Relaxed structures from a DFT study of interstitial Co in TiO2 (P42/mnm)

They can include metastable forms and reference structures, such as a clean host or a free molecule. Learned potentials proposed many of the starting structures, and made any amorphous part.

A periodic cell (CoO128Ti64, charge +5, atomic moments summing to 1.8 μB), relaxed in r2SCAN with forces of up to 0.10 eV/Å left:
193
Lattice="-9.1927 -9.1927 0 9.1927 -9.1927 0 0 -9.1927 11.8124" pbc="T T T"
O -1.379 -15.197 0
Ti -0.015 -13.773 0.001
Ti 4.614 -13.75 0.003
O 1.389 -12.39 0.001
O -5.893 -10.674 0.002
O -1.419 -10.581 0.001
Co -6.895 -9.193 -0.001
Ti 4.608 -9.21 0.002
Ti 8.877 -9.142 0.004
O -3.199 -7.768 0
O 1.391 -7.79 0.001
O -5.976 -5.991 0.001
O -1.393 -6.008 0.001
O 3.207 -5.997 -0.001
O -1.399 -1.426 0
O -8.102 -9.955 1.289
O -5.697 -8.433 1.286
O -0.936 -17.499 1.53
Ti -2.326 -16.043 1.475
Ti 2.313 -15.928 1.54
O -3.691 -14.684 1.474
O 0.911 -14.667 1.478
O -5.51 -12.914 1.478
O -0.907 -12.896 1.475
O 3.691 -12.891 1.485
Ti -6.914 -11.656 1.533
Ti -2.255 -11.516 1.486
Ti 2.294 -11.479 1.466
Ti 6.898 -11.528 1.514
O -3.666 -10.08 1.526
O 0.894 -10.091 1.47
O 5.512 -10.094 1.481
O -0.92 -8.292 1.481
O 3.702 -8.298 1.471
Ti -2.29 -6.862 1.507
Ti 2.307 -6.901 1.471
O -3.676 -5.472 1.471
O 0.906 -5.495 1.484
O -0.921 -3.721 1.471
O 1.407 -16.958 2.941
Ti 4.631 -13.757 2.947
O 1.385 -12.387 2.949
O -6.005 -10.62 2.94
O 3.2 -10.592 2.95
O 7.865 -10.61 2.923
Ti -0.001 -9.188 2.93
Ti 4.614 -9.192 2.929
O -3.271 -7.779 2.923
O 1.396 -7.794 2.95
O 3.212 -6 2.95
Ti -0.03 -4.636 2.95
Ti 0.059 -18.33 3.012
O -3.207 -16.972 2.96
O -1.394 -15.183 2.951
O 3.247 -15.207 2.958
Ti -4.584 -13.798 2.994
Ti -0.005 -13.775 2.996
O -7.844 -12.373 2.96
O -3.204 -12.397 2.951
O 6.001 -12.374 2.967
O -1.391 -10.605 2.956
Ti -4.646 -9.247 3.014
O -1.406 -6.013 2.967
O 0.92 -19.269 4.434
O -0.876 -17.486 4.405
O 3.676 -17.501 4.432
Ti -2.292 -16.074 4.419
O -3.687 -14.682 4.439
O 0.906 -14.686 4.426
O 5.502 -14.683 4.431
O -5.503 -12.893 4.426
O -0.91 -12.896 4.439
O 3.692 -12.893 4.418
O 8.287 -12.899 4.431
Ti -2.308 -11.513 4.424
Ti 2.294 -11.495 4.396
Ti 6.946 -11.453 4.438
O -3.723 -10.094 4.405
O 0.904 -10.086 4.428
O 5.516 -10.086 4.423
O -0.92 -8.302 4.423
O 3.691 -8.301 4.429
Ti -2.35 -6.937 4.436
Ti 2.312 -6.89 4.406
O 0.903 -5.495 4.418
Ti 2.296 -16.088 4.489
Ti -6.882 -11.484 4.477
O 1.391 -21.582 5.908
O -1.394 -19.771 5.917
O -3.203 -17.001 5.894
O 1.392 -16.978 5.913
O -5.989 -15.19 5.903
O -1.401 -15.206 5.918
O 3.205 -15.19 5.908
Ti -4.594 -13.775 5.934
Ti -0.012 -13.816 5.933
Ti 4.607 -13.765 5.879
O -3.196 -12.373 5.917
O 1.391 -12.39 5.904
O 5.996 -12.374 5.895
O -5.989 -10.599 5.914
O -1.396 -10.579 5.894
O 3.204 -10.602 5.9
Ti 0.004 -9.195 5.859
Ti 4.59 -9.194 5.86
O -3.202 -7.808 5.918
O 1.391 -7.788 5.898
O -1.401 -6.015 5.895
Ti -0.005 -4.614 5.878
Ti 0.006 -18.386 5.951
Ti 4.59 -18.384 5.953
Ti -6.908 -16.098 7.336
Ti 2.299 -11.493 7.321
O -0.91 -22.09 7.373
Ti -2.304 -20.699 7.392
Ti 2.284 -20.689 7.406
O -3.721 -19.286 7.406
O 0.904 -19.279 7.383
O -5.517 -17.502 7.379
O -0.921 -17.494 7.388
O 3.691 -17.493 7.384
Ti -2.351 -16.128 7.374
Ti 2.301 -16.084 7.415
Ti 6.905 -16.068 7.387
O -8.287 -14.686 7.385
O -3.692 -14.681 7.38
O 0.903 -14.686 7.393
O 5.506 -14.684 7.373
O -5.5 -12.892 7.394
O -0.906 -12.896 7.381
O 3.689 -12.895 7.386
Ti -2.249 -11.452 7.373
O -3.678 -10.085 7.389
O 0.919 -10.079 7.379
O -0.874 -8.293 7.407
Ti -0.011 -22.974 8.817
Ti -4.656 -18.444 8.8
O -1.405 -15.205 8.844
Ti 4.601 -13.806 8.816
O -3.191 -12.374 8.845
Ti 0.048 -9.144 8.798
O -3.203 -21.59 8.861
O 1.384 -21.579 8.862
O -1.391 -19.8 8.852
O 3.199 -19.785 8.862
Ti -0.018 -18.388 8.882
Ti 4.597 -18.392 8.882
O -7.785 -16.959 8.871
O -3.27 -16.97 8.889
O 1.395 -16.987 8.862
O 5.987 -16.974 8.855
O -5.946 -15.206 8.851
O 3.21 -15.193 8.863
O 7.8 -15.183 8.861
Ti -4.568 -13.751 8.863
Ti -0.036 -13.822 8.864
O 1.349 -12.373 8.854
O -1.327 -10.607 8.889
O 3.189 -10.622 8.871
O 0.913 -23.858 10.334
O -0.906 -22.088 10.337
O 3.689 -22.084 10.328
Ti -2.272 -20.729 10.336
Ti 2.288 -20.678 10.341
O -3.661 -19.273 10.281
O 0.894 -19.282 10.341
O 5.515 -19.288 10.331
O -0.917 -17.485 10.331
O 3.702 -17.488 10.342
O 8.262 -17.498 10.285
Ti -2.302 -16.052 10.296
Ti 2.301 -16.101 10.346
Ti 6.851 -16.063 10.325
Ti -6.875 -15.923 10.278
O -3.676 -14.666 10.34
O 0.905 -14.688 10.327
O 5.503 -14.684 10.336
O -0.921 -12.915 10.341
O 3.684 -12.913 10.334
Ti 2.282 -11.653 10.272
Ti -2.306 -11.525 10.304
O -5.688 -17.625 10.522
O 1.099 -9.954 10.524
O 1.295 -26.098 11.809
O -3.218 -21.575 11.811
O 5.989 -21.571 11.811
O 3.204 -19.789 11.811
Ti -4.281 -18.437 11.808
Ti -0.014 -18.369 11.809
O 6.015 -16.998 11.811
Ti -0.018 -13.83 11.809
Ti 4.61 -13.807 11.81
O 1.379 -12.396 11.811

A periodic cell (CoO52Ti26, charge +4, net moment 1 μB), relaxed in HSE06 with forces of up to 0.18 eV/Å left:
79
Lattice="9.1927 0 -2.9531 0 4.5963 -8.8593 4.5963 9.1927 0" pbc="T T T"
Ti 6.895 6.997 -10.394
O 10.139 12.924 -10.381
O 8.271 5.469 -10.294
O 10.111 8.319 -10.341
O 8.298 10.075 -10.334
Ti 11.514 11.398 -10.281
Co 2.31 4.601 -8.862
Ti 4.951 4.603 -8.874
O 10.615 6.047 -8.861
O 1.325 6.074 -8.86
O 6.021 6.052 -8.862
O 3.216 7.801 -8.858
O 7.825 7.808 -8.867
Ti 4.608 9.198 -8.86
O 6 10.593 -8.864
O 7.892 12.32 -8.863
O 12.435 12.358 -8.879
Ti 9.291 4.718 -8.814
Ti 9.226 9.132 -8.835
O 10.615 10.61 -8.84
O 1.111 3.849 -7.588
O 3.512 5.354 -7.587
O 5.558 3.738 -7.351
O 8.338 5.495 -7.415
Ti 6.933 6.961 -7.373
O 5.529 8.33 -7.384
O 10.121 8.316 -7.374
O 3.71 10.062 -7.376
O 8.305 10.064 -7.382
Ti 6.909 11.331 -7.356
Ti 11.592 11.521 -7.404
Ti 2.311 7.051 -7.324
O 12.937 10.078 -7.349
O 3.21 3.159 -5.919
O 7.816 3.192 -5.903
Ti 4.559 4.517 -5.876
Ti 9.138 4.547 -5.923
O 5.972 6.036 -5.948
O 10.61 6.021 -5.912
O 3.252 7.781 -5.908
O 7.799 7.777 -5.903
Ti 4.635 9.151 -5.91
Ti 9.27 9.251 -5.892
O 5.985 10.621 -5.909
O 10.593 10.605 -5.913
O 5.473 3.719 -4.467
Ti 6.878 6.886 -4.516
O 12.852 10.059 -4.465
Ti 2.309 2.304 -4.432
Ti 6.819 2.273 -4.411
O 0.923 3.723 -4.441
O 10.105 3.734 -4.434
O 3.701 5.478 -4.447
O 8.288 5.481 -4.442
Ti 11.474 6.841 -4.445
O 5.516 8.32 -4.417
O 10.071 8.304 -4.4
O 8.293 10.075 -4.421
Ti 2.339 6.908 -4.348
O 3.231 3.177 -2.954
O 7.794 3.187 -2.976
Ti 9.187 4.665 -2.978
O 5.965 6.016 -2.956
O 12.388 7.745 -2.954
O 7.795 7.751 -2.954
Ti 9.116 9.08 -2.999
Ti 4.663 9.278 -2.984
O 1.411 1.445 -2.944
O 5.975 1.44 -2.937
Ti 4.58 4.648 -2.95
O 10.585 5.99 -2.949
O 3.244 7.762 -2.914
Ti 13.459 9.194 -2.94
Ti 2.308 2.468 -1.506
O 5.506 3.736 -1.487
O 3.687 5.468 -1.479
Ti 6.907 6.745 -1.538
O 3.509 0.757 -1.276
O 5.704 8.444 -1.279

A periodic cell (CoO52Ti26, charge +3), relaxed in HSE06 with forces of up to 0.14 eV/Å left:
79
Lattice="9.1927 0 -2.9531 0 4.5963 -8.8593 4.5963 9.1927 0" pbc="T T T"
Ti 6.892 6.993 -10.397
O 10.142 12.923 -10.381
O 8.268 5.471 -10.294
O 10.113 8.326 -10.332
O 8.296 10.067 -10.344
Ti 11.516 11.403 -10.278
Co 2.31 4.601 -8.862
Ti 4.926 4.599 -8.872
O 6.02 6.04 -8.858
O 10.614 6.043 -8.856
O 1.318 6.134 -8.86
O 3.225 7.8 -8.858
O 7.82 7.809 -8.865
Ti 4.608 9.199 -8.86
O 5.991 10.593 -8.864
O 7.898 12.261 -8.863
O 12.434 12.355 -8.877
Ti 9.313 4.707 -8.84
Ti 9.214 9.137 -8.834
O 10.615 10.61 -8.845
O 1.091 3.849 -7.56
O 3.531 5.353 -7.558
O 5.557 3.734 -7.35
O 8.34 5.495 -7.417
Ti 2.295 7.018 -7.353
Ti 6.939 6.953 -7.366
O 5.525 8.325 -7.384
O 10.118 8.316 -7.374
O 3.713 10.069 -7.379
O 8.301 10.056 -7.374
Ti 6.92 11.358 -7.38
Ti 11.609 11.508 -7.408
O 12.936 10.08 -7.345
O 3.212 3.166 -5.915
O 7.816 3.195 -5.908
Ti 4.542 4.523 -5.906
Ti 9.134 4.554 -5.932
O 5.977 6.032 -5.945
O 10.613 6.024 -5.916
O 3.243 7.788 -5.911
O 7.796 7.773 -5.899
Ti 4.637 9.15 -5.904
Ti 9.273 9.244 -5.882
O 5.995 10.615 -5.907
O 10.593 10.602 -5.91
O 5.473 3.717 -4.471
O 3.707 5.485 -4.451
Ti 6.866 6.869 -4.506
Ti 11.467 6.851 -4.451
O 12.852 10.063 -4.467
Ti 2.309 2.304 -4.432
Ti 6.801 2.286 -4.409
O 0.921 3.72 -4.447
O 10.108 3.741 -4.443
O 8.29 5.481 -4.441
Ti 2.351 6.925 -4.356
O 5.511 8.312 -4.413
O 10.069 8.304 -4.398
O 8.296 10.077 -4.416
O 3.221 3.183 -2.957
O 7.793 3.187 -2.972
Ti 4.577 4.649 -2.954
Ti 9.201 4.658 -2.98
O 5.974 6.009 -2.952
O 10.589 5.989 -2.95
O 7.796 7.755 -2.959
O 12.389 7.758 -2.957
Ti 9.094 9.092 -2.972
Ti 4.681 9.27 -2.954
O 1.409 1.439 -2.948
O 5.977 1.444 -2.94
O 3.239 7.765 -2.916
Ti 13.484 9.199 -2.942
Ti 2.298 2.441 -1.483
O 5.503 3.729 -1.484
O 3.691 5.473 -1.479
Ti 6.925 6.776 -1.509
O 3.53 0.757 -1.306
O 5.685 8.446 -1.308

A periodic cell (CoO52Ti26, charge +2, net moment 1 μB), relaxed in HSE06 with forces of up to 0.13 eV/Å left:
79
Lattice="9.1927 0 -2.9531 0 4.5963 -8.8593 4.5963 9.1927 0" pbc="T T T"
Ti 6.89 6.983 -10.377
O 10.15 12.911 -10.372
O 8.26 5.484 -10.303
O 10.112 8.332 -10.33
O 8.297 10.061 -10.346
Ti 11.518 11.412 -10.299
Co 2.31 4.601 -8.861
Ti 4.898 4.575 -8.865
Ti 9.284 4.629 -8.867
O 6.033 6.034 -8.857
O 10.609 6.029 -8.865
O 1.301 6.135 -8.863
O 3.221 7.793 -8.861
O 7.814 7.807 -8.865
Ti 4.607 9.198 -8.86
O 5.996 10.601 -8.862
O 7.915 12.258 -8.86
O 12.429 12.357 -8.874
Ti 9.205 9.183 -8.842
O 10.608 10.61 -8.847
O 0.992 3.78 -7.467
O 3.622 5.415 -7.473
O 5.562 3.73 -7.35
O 8.325 5.494 -7.407
Ti 6.955 6.927 -7.376
O 5.518 8.317 -7.383
O 10.111 8.314 -7.377
O 3.715 10.072 -7.376
O 8.3 10.057 -7.368
O 12.931 10.08 -7.361
Ti 6.905 11.399 -7.366
Ti 11.607 11.472 -7.388
Ti 11.509 6.918 -7.338
Ti 2.309 6.99 -7.348
O 3.205 3.178 -5.915
O 7.811 3.192 -5.901
Ti 4.554 4.587 -5.927
Ti 9.154 4.581 -5.93
O 5.994 6.027 -5.928
O 10.601 6.021 -5.916
O 3.224 7.796 -5.905
O 7.809 7.777 -5.9
Ti 4.64 9.152 -5.898
Ti 9.253 9.219 -5.885
O 6.007 10.598 -5.9
O 10.598 10.606 -5.915
O 5.478 3.718 -4.455
Ti 6.901 6.877 -4.479
O 12.847 10.069 -4.465
Ti 2.309 2.303 -4.432
Ti 6.803 2.323 -4.428
O 0.914 3.713 -4.443
O 10.11 3.74 -4.448
O 3.705 5.496 -4.447
O 8.298 5.483 -4.439
Ti 11.451 6.875 -4.441
O 5.512 8.302 -4.415
O 10.085 8.303 -4.409
O 8.302 10.084 -4.42
O 3.21 3.2 -2.962
O 7.801 3.187 -2.969
Ti 4.573 4.646 -2.961
Ti 9.209 4.612 -2.972
O 5.993 6.001 -2.958
O 10.595 5.991 -2.951
O 7.801 7.769 -2.951
O 12.376 7.764 -2.958
O 1.414 1.427 -2.948
O 5.981 1.44 -2.942
O 3.223 7.77 -2.935
Ti 4.666 9.207 -2.932
Ti 9.124 9.168 -2.946
Ti 13.512 9.224 -2.95
Ti 2.313 2.401 -1.496
O 5.502 3.726 -1.486
O 3.7 5.481 -1.48
Ti 6.912 6.803 -1.516
O 3.628 0.825 -1.398
O 5.595 8.383 -1.391

A periodic cell (CoO52Ti26, charge +1, net moment 2 μB), relaxed in HSE06 with forces of up to 0.14 eV/Å left:
79
Lattice="9.1927 0 -2.9531 0 4.5963 -8.8593 4.5963 9.1927 0" pbc="T T T"
Ti 6.854 6.961 -10.351
O 8.263 10.04 -10.353
O 10.132 12.915 -10.367
O 8.231 5.476 -10.292
O 10.099 8.35 -10.306
Ti 11.501 11.424 -10.307
Ti 9.242 4.614 -8.864
O 10.581 6.018 -8.862
O 1.207 6.207 -8.855
O 3.205 7.775 -8.854
O 7.788 7.798 -8.855
Ti 4.578 9.192 -8.853
O 5.967 10.617 -8.852
O 7.968 12.182 -8.851
O 12.405 12.361 -8.86
Ti 4.838 4.542 -8.846
Co 2.286 4.596 -8.849
O 6.004 6.019 -8.847
Ti 9.171 9.205 -8.845
O 10.576 10.621 -8.843
O 0.934 3.758 -7.42
O 3.641 5.438 -7.42
O 8.295 5.496 -7.39
Ti 6.942 6.905 -7.366
Ti 11.488 6.939 -7.355
Ti 2.277 6.955 -7.359
O 5.496 8.317 -7.379
O 10.09 8.313 -7.378
O 3.687 10.072 -7.375
O 12.902 10.083 -7.368
Ti 6.893 11.449 -7.377
Ti 11.585 11.461 -7.376
O 5.545 3.732 -7.335
O 8.27 10.039 -7.348
O 3.187 3.185 -5.904
O 7.792 3.19 -5.892
Ti 4.552 4.615 -5.917
Ti 9.163 4.588 -5.908
O 5.973 6.021 -5.906
O 10.573 6.024 -5.909
O 3.193 7.795 -5.9
O 7.79 7.771 -5.89
Ti 4.64 9.161 -5.901
Ti 9.21 9.214 -5.892
O 5.992 10.592 -5.893
O 10.572 10.604 -5.906
O 10.095 3.755 -4.451
O 12.82 10.063 -4.464
Ti 2.294 2.306 -4.426
Ti 6.786 2.337 -4.429
O 0.887 3.711 -4.428
O 5.463 3.714 -4.431
O 3.687 5.496 -4.429
O 8.273 5.484 -4.42
Ti 6.894 6.862 -4.443
Ti 11.415 6.892 -4.431
O 5.486 8.3 -4.416
O 10.068 8.299 -4.409
O 8.284 10.086 -4.417
Ti 8.924 0.055 -2.952
O 3.179 3.203 -2.953
O 7.788 3.174 -2.957
O 12.359 7.775 -2.952
O 1.389 1.418 -2.94
O 5.959 1.435 -2.939
Ti 4.539 4.639 -2.94
Ti 9.188 4.582 -2.948
O 5.979 5.998 -2.946
O 10.575 5.997 -2.944
O 3.197 7.774 -2.941
O 7.782 7.777 -2.938
Ti 4.631 9.185 -2.929
Ti 9.121 9.187 -2.934
Ti 2.273 2.349 -1.473
O 5.486 3.722 -1.472
O 3.675 5.479 -1.468
Ti 6.891 6.833 -1.484
O 3.639 0.842 -1.425
O 5.53 8.357 -1.426

A periodic cell (CoO52Ti26, charge +5, net moment 2 μB), relaxed in HSE06 with forces of up to 0.16 eV/Å left:
79
Lattice="9.1927 0 -2.9531 0 4.5963 -8.8593 4.5963 9.1927 0" pbc="T T T"
Ti 6.869 6.996 -10.381
O 10.123 12.916 -10.371
O 8.242 5.477 -10.286
O 10.084 8.317 -10.334
O 8.28 10.075 -10.324
Ti 11.493 11.393 -10.282
Co 2.287 4.6 -8.853
Ti 4.929 4.59 -8.864
O 10.593 6.043 -8.851
O 1.299 6.084 -8.853
O 6.005 6.057 -8.853
O 3.193 7.809 -8.851
O 7.798 7.818 -8.859
Ti 4.588 9.197 -8.85
O 5.98 10.584 -8.854
O 7.871 12.309 -8.853
O 12.418 12.353 -8.874
Ti 9.266 4.705 -8.816
Ti 9.216 9.149 -8.826
O 10.591 10.602 -8.831
O 1.092 3.85 -7.575
O 3.487 5.355 -7.575
O 8.312 5.501 -7.412
Ti 6.922 6.962 -7.373
O 5.501 8.323 -7.372
O 10.101 8.311 -7.362
O 3.694 10.067 -7.365
O 8.285 10.062 -7.369
Ti 11.577 11.516 -7.395
O 5.539 3.73 -7.34
Ti 11.509 6.912 -7.296
Ti 2.288 7.051 -7.317
O 12.912 10.081 -7.338
Ti 6.895 11.329 -7.348
O 3.186 3.163 -5.909
O 7.79 3.195 -5.894
Ti 4.539 4.524 -5.873
Ti 9.121 4.562 -5.925
O 5.952 6.035 -5.94
O 10.583 6.016 -5.905
O 3.227 7.784 -5.899
O 7.781 7.78 -5.894
Ti 4.617 9.15 -5.897
Ti 9.246 9.231 -5.876
O 5.964 10.616 -5.899
O 10.574 10.602 -5.905
O 5.452 3.715 -4.46
Ti 6.853 6.877 -4.506
O 12.825 10.067 -4.459
Ti 2.288 2.296 -4.421
Ti 6.787 2.278 -4.406
O 0.898 3.719 -4.436
O 10.079 3.735 -4.431
O 3.679 5.481 -4.445
O 8.264 5.484 -4.437
Ti 11.445 6.834 -4.428
O 5.493 8.314 -4.4
O 10.052 8.294 -4.388
O 8.273 10.075 -4.41
O 7.774 3.195 -2.968
Ti 9.149 4.645 -2.974
Ti 9.098 9.086 -2.981
Ti 4.63 9.263 -2.971
O 1.389 1.44 -2.937
O 5.948 1.444 -2.925
O 3.207 3.179 -2.947
Ti 4.551 4.646 -2.945
O 5.944 6.011 -2.947
O 10.566 5.979 -2.94
O 12.36 7.74 -2.946
O 3.222 7.761 -2.905
O 7.772 7.753 -2.946
Ti 13.435 9.208 -2.934
Ti 2.279 2.468 -1.497
O 5.478 3.73 -1.479
O 3.671 5.473 -1.474
Ti 6.885 6.746 -1.531
O 3.482 0.754 -1.271
O 5.683 8.441 -1.273

A periodic cell (CoO52Ti26, charge +2, net moment 3 μB), relaxed in HSE06 with forces of up to 0.12 eV/Å left:
79
Lattice="9.1927 0 -2.9531 0 4.5963 -8.8593 4.5963 9.1927 0" pbc="T T T"
Ti 6.898 6.986 -10.387
O 8.292 10.051 -10.353
O 10.146 12.906 -10.374
O 8.263 5.489 -10.301
O 10.117 8.343 -10.323
Ti 11.511 11.409 -10.288
Co 2.31 4.6 -8.861
Ti 4.944 4.582 -8.856
Ti 9.349 4.62 -8.923
O 6.046 6.029 -8.854
O 10.624 6.022 -8.881
O 1.292 6.186 -8.866
O 3.221 7.803 -8.863
O 7.82 7.815 -8.862
Ti 4.608 9.197 -8.861
O 5.995 10.591 -8.859
O 7.925 12.208 -8.856
O 12.411 12.361 -8.875
Ti 9.24 9.152 -8.815
O 10.603 10.602 -8.848
O 0.953 3.786 -7.465
O 3.668 5.419 -7.462
O 8.322 5.51 -7.401
Ti 6.969 6.946 -7.371
Ti 2.28 7.052 -7.357
O 5.518 8.319 -7.384
O 10.116 8.302 -7.38
O 8.304 10.035 -7.36
O 3.712 10.077 -7.381
O 12.931 10.087 -7.374
Ti 6.976 11.319 -7.372
Ti 11.643 11.464 -7.393
O 5.561 3.727 -7.339
Ti 4.532 4.596 -5.962
Ti 9.106 4.603 -5.985
O 3.199 3.177 -5.923
O 7.81 3.2 -5.906
O 5.996 6.03 -5.921
O 10.605 6.016 -5.925
O 3.228 7.803 -5.906
O 7.805 7.782 -5.89
Ti 4.639 9.163 -5.901
O 6.012 10.592 -5.895
O 10.599 10.597 -5.911
Ti 9.302 9.196 -5.829
O 10.105 3.762 -4.456
Ti 6.863 6.891 -4.489
O 12.848 10.071 -4.477
Ti 2.309 2.303 -4.431
Ti 6.767 2.332 -4.423
O 0.904 3.714 -4.447
O 5.479 3.71 -4.442
O 3.711 5.493 -4.446
O 8.293 5.495 -4.436
Ti 2.353 6.905 -4.374
Ti 11.439 6.853 -4.444
O 5.506 8.305 -4.417
O 10.087 8.288 -4.414
O 8.312 10.084 -4.416
O 3.204 3.205 -2.968
O 7.806 3.195 -2.969
Ti 4.578 4.634 -2.96
Ti 9.172 4.644 -3.001
O 5.989 5.995 -2.957
O 10.59 5.983 -2.953
O 12.363 7.769 -2.961
Ti 13.465 9.217 -2.959
O 1.421 1.428 -2.94
O 5.999 1.437 -2.942
O 3.221 7.767 -2.942
O 7.786 7.776 -2.935
Ti 4.686 9.199 -2.9
Ti 9.06 9.177 -2.892
Ti 2.241 2.479 -1.491
O 5.505 3.72 -1.482
O 3.699 5.478 -1.479
Ti 6.938 6.744 -1.506
O 3.667 0.819 -1.398
O 5.548 8.379 -1.402

A periodic cell (CoO52Ti26, charge +4, net moment 1 μB), relaxed in DD-RSH-CAM with forces of up to 0.11 eV/Å left:
79
Lattice="9.1927 0 -2.9531 0 4.5963 -8.8593 4.5963 9.1927 0" pbc="T T T"
Ti 6.897 6.998 -10.396
O 10.132 12.923 -10.372
O 8.277 5.471 -10.303
O 10.107 8.33 -10.339
O 8.302 10.064 -10.336
Ti 11.511 11.398 -10.279
Co 2.31 4.601 -8.862
Ti 4.953 4.612 -8.874
O 1.343 6.101 -8.861
O 6.031 6.053 -8.862
O 10.615 6.055 -8.86
O 3.206 7.812 -8.861
O 7.82 7.807 -8.865
Ti 4.608 9.198 -8.86
O 6.011 10.582 -8.861
O 7.873 12.293 -8.862
O 12.422 12.356 -8.878
Ti 9.285 4.726 -8.815
Ti 9.225 9.127 -8.826
O 10.617 10.604 -8.843
O 1.115 3.859 -7.589
O 3.509 5.345 -7.588
O 5.553 3.739 -7.357
O 8.341 5.5 -7.416
Ti 6.932 6.969 -7.362
O 5.521 8.329 -7.383
O 10.118 8.317 -7.369
O 3.713 10.064 -7.375
O 8.309 10.056 -7.374
Ti 6.93 11.321 -7.356
Ti 11.58 11.518 -7.405
Ti 2.292 7.061 -7.332
O 12.939 10.083 -7.35
O 3.213 3.153 -5.915
O 7.811 3.19 -5.908
Ti 4.566 4.509 -5.87
Ti 9.135 4.555 -5.931
O 5.977 6.034 -5.947
O 10.617 6.02 -5.915
O 3.244 7.786 -5.908
O 7.792 7.777 -5.9
Ti 4.632 9.156 -5.91
Ti 9.274 9.243 -5.883
O 5.996 10.614 -5.907
O 10.599 10.607 -5.908
O 0.917 3.728 -4.45
O 5.471 3.714 -4.466
O 3.708 5.477 -4.45
Ti 11.476 6.832 -4.455
Ti 6.869 6.887 -4.506
O 12.856 10.058 -4.459
Ti 2.309 2.303 -4.432
Ti 6.831 2.277 -4.409
O 10.1 3.742 -4.442
O 8.291 5.481 -4.447
Ti 2.348 6.908 -4.357
O 5.509 8.32 -4.413
O 10.068 8.298 -4.4
O 8.3 10.07 -4.412
O 3.22 3.184 -2.956
O 7.793 3.193 -2.973
Ti 4.584 4.642 -2.951
Ti 9.186 4.671 -2.989
O 5.973 6.011 -2.955
O 10.589 5.99 -2.95
O 7.794 7.742 -2.956
O 12.378 7.745 -2.954
Ti 9.122 9.072 -3
Ti 4.655 9.286 -2.99
O 5.988 1.441 -2.937
O 1.408 1.452 -2.948
O 3.239 7.763 -2.915
Ti 13.457 9.186 -2.941
Ti 2.288 2.477 -1.507
O 5.503 3.734 -1.487
O 3.696 5.469 -1.48
Ti 6.925 6.735 -1.53
O 3.507 0.746 -1.277
O 5.707 8.453 -1.277

A periodic cell (CoO52Ti26, charge +2, net moment 1 μB), relaxed in DD-RSH-CAM with forces of up to 0.11 eV/Å left:
79
Lattice="9.1927 0 -2.9531 0 4.5963 -8.8593 4.5963 9.1927 0" pbc="T T T"
Ti 6.905 6.99 -10.391
O 10.135 12.91 -10.363
O 8.274 5.485 -10.312
O 10.112 8.341 -10.328
O 8.298 10.053 -10.347
Ti 11.504 11.405 -10.285
Co 2.31 4.601 -8.861
Ti 4.937 4.621 -8.856
Ti 9.324 4.64 -8.908
O 6.054 6.041 -8.856
O 10.623 6.028 -8.882
O 1.337 6.177 -8.867
O 3.219 7.81 -8.863
O 7.82 7.814 -8.863
Ti 4.608 9.198 -8.86
O 5.998 10.584 -8.859
O 7.88 12.217 -8.855
O 12.408 12.351 -8.877
Ti 9.222 9.152 -8.816
O 10.609 10.599 -8.848
O 0.965 3.789 -7.47
O 3.663 5.41 -7.467
O 5.556 3.731 -7.353
O 8.33 5.507 -7.408
Ti 2.278 7.041 -7.365
Ti 6.968 6.951 -7.354
O 5.517 8.325 -7.379
O 10.113 8.308 -7.375
O 8.305 10.044 -7.359
O 3.71 10.071 -7.379
O 12.931 10.089 -7.365
Ti 6.951 11.335 -7.368
Ti 11.624 11.468 -7.395
Ti 4.534 4.58 -5.953
Ti 9.119 4.593 -5.975
O 3.201 3.172 -5.922
O 7.807 3.197 -5.911
O 6.004 6.034 -5.926
O 10.609 6.017 -5.927
O 3.224 7.803 -5.903
O 7.8 7.78 -5.889
Ti 4.634 9.164 -5.893
O 6.013 10.591 -5.89
O 10.602 10.6 -5.905
Ti 9.287 9.206 -5.841
O 0.904 3.715 -4.452
O 5.478 3.708 -4.452
O 10.104 3.754 -4.457
O 3.715 5.493 -4.452
Ti 11.439 6.85 -4.463
Ti 6.867 6.88 -4.474
O 12.853 10.066 -4.463
Ti 2.309 2.303 -4.431
Ti 6.786 2.328 -4.42
O 8.297 5.489 -4.441
Ti 2.351 6.916 -4.388
O 5.502 8.304 -4.411
O 10.079 8.29 -4.409
O 8.312 10.082 -4.411
O 3.203 3.206 -2.972
O 7.801 3.199 -2.969
Ti 4.583 4.634 -2.969
Ti 9.19 4.644 -2.999
O 5.993 5.995 -2.96
O 10.589 5.984 -2.953
O 12.355 7.757 -2.96
Ti 13.473 9.177 -2.959
O 1.42 1.433 -2.94
O 6.001 1.447 -2.939
O 3.213 7.764 -2.937
O 7.787 7.769 -2.934
Ti 4.684 9.216 -2.909
Ti 9.084 9.158 -2.908
Ti 2.265 2.462 -1.494
O 5.507 3.727 -1.484
O 3.7 5.472 -1.484
Ti 6.942 6.754 -1.497
O 3.655 0.816 -1.392
O 5.553 8.389 -1.395
